* B2 NiAl in Pm-3m, at 5 GPa: GGA-PBEsol density of states within about 0.2 eV of the Fermi energy 0.403 states/eV per atom, mean magnitude of the group velocity on the Fermi surface 7.463 10⁵ m/s, G_Hill 85.32 GPa, Young's modulus (Voigt–Reuss–Hill average) 223.5 GPa, second-order elastic constant C11 249.0 GPa, second-order elastic constant C12 169.5 GPa; vs measured: NiAl (Pm-3m): shear modulus = 70 GPa (single crystal, aggregate average of measured single-crystal constants); NiAl (B2, Pm-3m) at ambient pressure: Young's modulus = 206 GPa; NiAl (Pm-3m) at ambient pressure: C11 = 212 GPa, C12 = 135.4 GPa (single crystal)
* blue gold (AuIn₂): GGA-PBE density of states within about 0.2 eV of the Fermi energy 0.352 states/eV per atom, mean magnitude of the group velocity on the Fermi surface 11.57 10⁵ m/s, free-carrier plasma energy averaged over all directions 7.110 eV, orientation-averaged ρλ product 11.78 10⁻¹⁶ Ω m²
* WHfN₂ in P6̄m2, no. 187: WC density of states within about 0.2 eV of the Fermi energy 0.168 states/eV per atom, mean magnitude of the group velocity on the Fermi surface 2.693 10⁵ m/s
* MoPt2-type VPt2 in Immm: r2SCAN+rVV10 density of states within about 0.2 eV of the Fermi energy 0.633 states/eV per atom, mean magnitude of the group velocity on the Fermi surface 5.016 10⁵ m/s
* γ-CuTi-type ZrAg, under an applied pressure of 12 GPa: GGA-PBEsol density of states within about 0.2 eV of the Fermi energy 0.519 states/eV per atom, mean magnitude of the group velocity on the Fermi surface 5.339 10⁵ m/s, free-carrier plasma energy averaged over all directions 4.939 eV, Drude ħω_p (ab-plane component) 5.052 eV, Drude plasma frequency for light polarized along c 4.705 eV, orientation-averaged ρλ product 11.80 10⁻¹⁶ Ω m²
* Hf₂ZrCN₂ in P3̄m1, no. 164: PW91 density of states within about 0.2 eV of the Fermi energy 0.275 states/eV per atom
* TaNi2 in I4/mmm: GGA-PBE density of states within about 0.2 eV of the Fermi energy 0.448 states/eV per atom, mean magnitude of the group velocity on the Fermi surface 4.100 10⁵ m/s
* fcc Ca in Fm-3m, at 2 GPa: GGA-PBEsol density of states within about 0.2 eV of the Fermi energy 1.152 states/eV per atom, mean magnitude of the group velocity on the Fermi surface 3.060 10⁵ m/s, free-carrier plasma energy averaged over all directions 3.346 eV, orientation-averaged ρλ product 12.93 10⁻¹⁶ Ω m²
* LaIn3 in Pm-3m: GGA-PBE (remark: doubtful) density of states within about 0.2 eV of the Fermi energy 0.559 states/eV per atom, mean magnitude of the group velocity on the Fermi surface 4.816 10⁵ m/s
* rocksalt ScS: GGA-PBEsol density of states within about 0.2 eV of the Fermi energy 0.505 states/eV per atom, mean magnitude of the group velocity on the Fermi surface 7.534 10⁵ m/s, G_Hill 58.56 GPa, Young's modulus (Voigt–Reuss–Hill average) 149.4 GPa, second-order elastic constant C11 269.9 GPa, second-order elastic constant C12 31.34 GPa
* L11 PtCu: r²SCAN (remark: doubtful) density of states within about 0.2 eV of the Fermi energy 0.392 states/eV per atom
* VZrC2 in P-6m2: AM05 density of states within about 0.2 eV of the Fermi energy 0.346 states/eV per atom, mean magnitude of the group velocity on the Fermi surface 4.148 10⁵ m/s
* rutile-type IrO₂, under biaxial strain of -2.25% in the (100) plane, other dimensions fixed: optB88-vdW density of states within about 0.2 eV of the Fermi energy 0.471 states/eV per atom, strain energy 23.58 meV per atom, mean biaxial stress (tension positive) -16.50 GPa
* LaAu in Cmcm, no. 63: GGA-PBEsol density of states within about 0.2 eV of the Fermi energy 0.713 states/eV per atom, mean magnitude of the group velocity on the Fermi surface 4.301 10⁵ m/s, free-carrier plasma energy averaged over all directions 4.003 eV, orientation-averaged ρλ product 16.67 10⁻¹⁶ Ω m²
* WTaNb₂C₄ in P4/mmm, no. 123, fixed HfTaNb₂C₄ cell: r²SCAN (remark: doubtful) density of states within about 0.2 eV of the Fermi energy 0.395 states/eV per atom
* CoGa3 in P4/mmm: rSCAN density of states within about 0.2 eV of the Fermi energy 0.432 states/eV per atom, mean magnitude of the group velocity on the Fermi surface 6.887 10⁵ m/s